With DFT (r2SCAN), we obtain for Cd₃NaCsS₄ in R3m an average volume per atom of 26.9 Å^3/atom.

Calculations on Na2NiF5 in C2/c with r2SCAN+U yield a formation energy of -2.50 eV atom⁻¹.

Calculations on aluminum antimonate (AlSbO₄) in I4₁md with DFT (r2SCAN) yield an average volume per atom of 10.2 Å^3/atom.

With rev-vdW-DF2, we obtain for TiBi₂O₅ in I4mm a magnetic moment per atom of 0.00 μB per atom.

Calculations on Ni3CoO4 in Pm-3m with DFT (r2SCAN) yield a theoretical density of 6.79 g cm⁻³, an energy above the lowest-energy combination of other phases of 40 meV per atom and an E_coh per atom of 4.89 eV atom⁻¹.

With hybrid DFT (HSE06), we obtain for lithium calcium aluminum fluoride (LiCaAlF₆) in P31c a calculated Eg^dir of 9.75 eV, a theoretical density of 2.81 g cm⁻³ and an energy above the lowest-energy combination of other phases of 36 meV per atom. When LiCaAlF6 (P-31c) is measured, the band gap is 12.65 eV (single crystal, synchrotron VUV reflection and luminescence excitation spectra). When LiCaAlF6 (trigonal, P-31c) is measured, the density is 2.99 g/cm³ (300 K).

With r2SCAN+rVV10, we obtain for BiLiCl₄ in Cmmm a theoretical density of 3.84 g cm⁻³, an energy above the lowest-energy combination of other phases of 35 meV per atom and an E_coh per atom of 3.06 eV atom⁻¹.

With DFT (r2SCAN), we obtain for Zn₄PdLaSi₂ in P4/mmm a bulk modulus of 95 GPa.